DFT results

compound, symmetry, functional, volume [Å³/atom], lab value
Sn3PdBa2, Fmmm, r2SCAN meta-GGA, 33.2, -
zinc oxide, F-43m, HSE06 hybrid DFT, 11.9, ZnO (P63mc): volume = 11.80 Å³/atom (diffraction)
Cu2HgSnS4, I-42m, r2SCAN+rVV10, 21.0, -
CsScO2, Fd-3m, r2SCAN meta-GGA, 22.9, -
InCu3Te4, P-4m2, r2SCAN+rVV10, 27.0, -
Ca2PF, Pmmn, r2SCAN meta-GGA, 21.2, -
Ir3Fe5, P4/mmm, r2SCAN meta-GGA, 13.2, -
Au5Ag3, Cmmm, r2SCAN meta-GGA, 17.4, -